Simulation summary

2H AlCu3 martensite (100) (t_film = 8.3 Å) was studied in PBEsol, where its density of states within about 0.2 eV of the Fermi energy equals 0.382 states/eV per atom.

Al3In2As5 in C2, no. 5 was studied in TPSS (remark: doubtful: it includes the strain energy of another functional's geometry), where its E_form equals -0.37 eV atom⁻¹.

Within PBEsol, D019 yttrium trialuminide is found to have an E_form of -0.46 eV atom⁻¹. When it is measured, the formation enthalpy is -185.6 kJ/mol (Calvet calorimetry).

A 2D form of tungsten(IV) sulfide in P63/mmc, no. 194 (1-layer) was studied in HSE06, where its CBM depth below vacuum equals 3.64 eV. In experiments on WS2 (R3m), the electron affinity is 3.62 eV (film, 1 layer, inverse photoemission with UPS).

A (110) slab of CdAu2Ca (thickness ≈ 7 Å, Ag substituted for the outermost Ca) was studied in WC (remark: doubtful), where its density of states within about 0.2 eV of the Fermi energy equals 0.412 states/eV per atom.

Within PBEsol, a (001) slab of FeNi (approximately 9 Å in thickness, {10-10}-oriented with respect to the parent hexagonal axes) is found to have a density of states within about 0.2 eV of the Fermi energy of 0.765 states/eV per atom, an electron spin polarization in an energy window around EF of -58.66 % and a max. atomic spin moment ms of 2.834 Bohr magnetons.

Within PBEsol, a neutral N vacancy (site 6 of 6) in GaAlN2 in P3m1 (48-atom cell) (remark: doubtful) is found to have a total spin magnetic moment of the cell of 0.125 Bohr magnetons and a max. atomic spin moment ms of 0.006 Bohr magnetons.

Pd2CoFe in Pmmm, no. 47 was studied in PET-OMat-S (machine-learned potential), where its average volume per atom equals 13.6 Å3/atom.

Sn substituting for Al (next to 2 Co and 6 Ru) in RuCoAl2 in R-3m (25% Sn) was studied in LDA+SOC, where its density of states within about 0.4 eV of the Fermi energy equals 0.326 states/eV per atom.

Within LDA, In2AlNSb2 in I-4m2 is found to have a density of states within about 0.2 eV of the Fermi energy of 0.318 states/eV per atom.

Within PBEsol, SnMn2Ti in Ama2, no. 40 is found to have a net magnetization of 0.66 Bohr magnetons per atom.

phenacite-type trigermanium tetranitride (0001) (t_film = 4.6 Å) was studied in HSE06@PBE, where its ionization potential (IP) equals 6.91 eV.

Within RPBE+D3, Ge2SnSiO8 in P1, no. 1 is found to have a CBM effective mass of 0.57 m0.

Within PBEsol, Al2GaIn2Sb5 in Imm2, no. 44 is found to have an E_form of -0.10 eV atom⁻¹.

Ni3Fe2Mn (001) in P2/m, no. 10 (t_film = 6.1 Å) was studied in PBEsol, where its net magnetization equals 1.71 Bohr magnetons per atom.

Ta3As2P in Cmcm was studied in PBEsol, where its average volume per atom equals 16.5 Å3/atom.

Within PBE, KGdOSe in R3m (remark: without LO-TO splitting) is found to have a top zone-centre optical mode of 316 cm^-1.

ZnCdSn2As2P2 in P1 was studied in PBE0, where its calculated band-gap energy equals 1.47 eV.

Within MACE-MPA-0 (machine-learned potential), a neutral Te-on-Pt antisite in platinum ditelluride in P-3m1, no. 164 (27-site supercell, μ_Te at the Te-rich limit) (remark: doubtful: it includes the strain energy of another functional's geometry) is found to have a defect formation enthalpy ΔHf of 1.11 eV.

Within PBE, the (11-20) surface of Hg4ZnSe5 in R3m (6.5 Å film) is found to have a CBM depth below vacuum of 4.61 eV.

A (0001) film of Al2O3 (about 9 Å thick, with In for the outermost Al) was studied in PBEsol, where its CBM depth below vacuum equals 2.49 eV.

Within PBE, hcp palladium (0001) (t_film = 9.3 Å) is found to have a mean nearest-neighbour (NN) spacing of 2.768 Å, a film thickness (nucleus to nucleus) of 6.917 Å and a shortest interatomic contact of 2.768 Å.

Al4PAs2Sb in R3m, no. 160 was studied in PBEsol, where its c13 equals 36.91 GPa, its c33 equals 136.4 GPa, its c44 equals 32.20 GPa, its Hill-averaged Poisson ratio equals 0.272, its empirical Vickers hardness estimate equals 5.606 GPa and its longitudinal acoustic velocity (polycrystalline average) equals 5.747 km/s.

dhcp cobalt metal (0001) (t_film = 6.0 Å) was studied in PBEsol, where its mean nearest-neighbour (NN) spacing equals 2.416 Å, its film thickness (nucleus to nucleus) equals 3.913 Å and its shortest interatomic contact equals 2.416 Å.